Computed values

Task: estimate the vdW-DF3-opt2 result for SnSiO4 (Cmmm, No. 65) (under 5 GPa).
Answer: calculated E_g (direct) 2.455 eV

Task: estimate the DFT (LDA) result for BaBiSe3 (C2/m, No. 12).
Answer: calculated E_g (direct) 1.016 eV

Q: What does DFT (LDA) give for anatase (titanium(IV) oxide)?
A: The calculated E_g (direct) is 2.357 eV.
Experiment gives it a smallest direct gap of 3.98 eV (anatase, experiment quoted from earlier work).

Q: What does DFT-HSE06 give for NaBrF2 (P6_3/mmc, No. 194) (under 8 GPa)?
A: The calculated E_g (direct) is 2.637 eV.

Task: estimate the HISS+SOC result for B5N2PAs2 (Cm).
Answer: calculated E_g (direct) 2.309 eV and orientationally averaged effective hole mass (harmonic average) 0.302 m_0

Q: What does GW (G₀W₀@HSE06) give for K2CaMgP2 (P-4m2, No. 115)?
A: The calculated E_g (direct) is 2.643 eV.

Q: What does DD-RSH-CAM give for tI16-B2CO (under 2.5 GPa)?
A: The calculated E_g (direct) is 5.809 eV.

Q: What does DSH give for RbClF (I4/mmm, No. 139)?
A: The calculated E_g (direct) is 7.660 eV.

Q: What does DD-r²SCANH give for Ba2Mg2P2O (I4/mmm)?
A: The calculated E_g (direct) is 1.368 eV.

Q: What does DSH give for Sn2ZrS3Se3 (P3m1) (at 1 GPa)?
A: The calculated E_g (direct) is 2.066 eV.

Q: What does DFT-r2SCAN give for YInSTe (R3m, No. 160)?
A: The calculated E_g (direct) is 2.130 eV.

Q: What does DFT-HSE06 give for Ca3PBr3 (Pm-3m, No. 221) (-0.5% axial strain in the [001] direction)?
A: The calculated E_g (direct) is 2.487 eV.

Task: estimate the TPSSh result for CuPt-ordered Ga2PAs ((0001) biaxial strain, ε = +1%).
Answer: calculated E_g (direct) 1.610 eV
In the lab, GaP0.5As0.5 (alloy, F-43m) shows a smallest direct gap of 2.04 eV (polycrystal, 1e+17 carriers per cm³, 300 K, electroreflectance).

Task: estimate the DFT-HSE06 result for AuBiS2 (R-3m, No. 166) ((0001) biaxial strain, ε = -1.5%).
Answer: calculated E_g (direct) 2.412 eV, E_strained − E_unstrained 2.208 meV per atom and mean in-plane stress σ_∥ (positive = tensile) -0.832 GPa

Task: estimate the PBE0 result for Pt2P3N (P2_1, No. 4).
Answer: calculated E_g (direct) 2.040 eV

Q: What does DD-RSH-CAM give for tetragonal strontium titanium oxide (I4/mcm, No. 140) (applied [110]–[001] shear of +1.2%)?
A: The calculated E_g (direct) is 4.424 eV.
In experiments on unstrained SrTiO3 (perovskite, I4/mcm), the band gap is 3.26 eV (single crystal, 3 K, optical absorption).